First-principles data

| Crystal | Symmetry | System | Method | Remark | Calculated bandgap [eV] | measured |
|---|---|---|---|---|---|---|
| SrSi2-type BaSi2 | - | +2% (111) biaxial strain, out-of-plane dimension fixed | r2SCAN | - | 0.19 | unstrained BaSi2 (orthorhombic, BaSi2 type, Pnma): band gap = 1.3 eV (300 K, indirect; one of two listed values) |
| CdIn2Te2Se2 | C2, #5 | - | r2SCAN | - | 1.20 | - |
| Hf2SnSiO8 | Cmm2, #35 | - | HSE06 | - | 4.81 | - |
| AlVO4 | F-43m, #216 | - | PBEsol | - | 3.37 | - |
| C | Fd-3m | - | HSE12s | - | 5.36 | band gap = 5.5 eV (diamond) |
| calcium ferrite-type SrIn2O4 | - | - | HSE06 | - | 3.49 | band gap = 3.6 eV (tunnel structure) |
| RbScO2 | R-3m | - | LDA | - | 3.20 | - |
| Fr4ZnSb2 | R-3m, #166 | - | HSE06 | - | 0.93 | - |
| zinc-blende ZnSe | F-43m | - | WC | - | 1.31 | band gap = 2.6 eV (cubic) |
| IrSi | Pnma, #62 | cell parameters taken from NiSi | HSEsol | - | 0.00 | - |
| Cu5InF8 | I-4, #82 | - | HSE06 | doubtful | 1.75 | - |
| YNiAs | P63mc | on the lattice of YPdAs | HSE06 | doubtful | 0.00 | - |
| Sc3Bi2Se | Immm, #71 | cell parameters taken from Sc3Sb2Se | r2SCAN+SOC | - | 0.00 | - |
| Pd | Fm-3m, #225 | +1.6% (110) biaxial strain, out-of-plane dimension fixed | AM05 | - | 0.00 | unstrained Pd (Fm-3m): band gap = 0 eV (a metal, no gap) |
| Zn3SiGe2P6 | C2, #5 | - | LDA | - | 0.33 | - |
| V2IrC | R3m, #160 | - | HSE06 | - | 0.00 | - |
| SrIn2Se4 | I422, #97 | - | evGW0@r2SCAN | - | 3.12 | - |
| MgHgSn2P4 | I-4 | +1.6% uniaxial strain along [001], other dimensions held | DD-RSH-CAM | - | 1.18 | - |
| TaTiVN3 | P-6, #174 | - | HSE06 | - | 0.00 | - |
| SrCaZrPbO6 | R3, #146 | -1.6% [1-100] uniaxial strain | HSE06 | - | 3.94 | - |
| Ir4NiPd3Si4 | I-42m, #121 | - | HSE12 | - | 0.00 | - |
| KCaSb | P63/mmc, #194 | cell parameters taken from KSrSb | PBEsol | - | 0.39 | - |
| Mg2Cd5STe6 | R3m, #160 | +1.2% equibiaxial strain in (0001) | GW (G0W0@r2SCAN) | - | 1.43 | - |
| CdAl4O7 | C2/c, #15 | - | HSE06 | - | 4.91 | - |
| Li2TiI6 | R-3, #148 | cell parameters taken from Li2HfI6 | HSE06+D3 | - | 1.91 | - |
| Ge2STe | Cm, #8 | +1.5% (100) biaxial strain, out-of-plane dimension fixed | B3PW91 | - | 1.36 | - |
| Li2ZrI6 | R-3 | - | RS-DDH | - | 3.18 | - |
| NbPd6Ga | P4/mmm, #123 | - | LDA | - | 0.00 | - |
| ScYO3 | R-3, #148 | - | evGW0@PBEsol | - | 6.65 | ScYO3 (amorphous): band gap = 6.0 eV (film) |
| GaAl2InAs2PSb | Pm, #6 | - | r2SCAN+rVV10 | - | 0.41 | - |
| NaZnAsO4 | I-4, #82 | -1% [100] uniaxial strain | LDA | - | 2.96 | - |
| Pt7Zn | Fm-3m | - | HISS | - | 0.00 | - |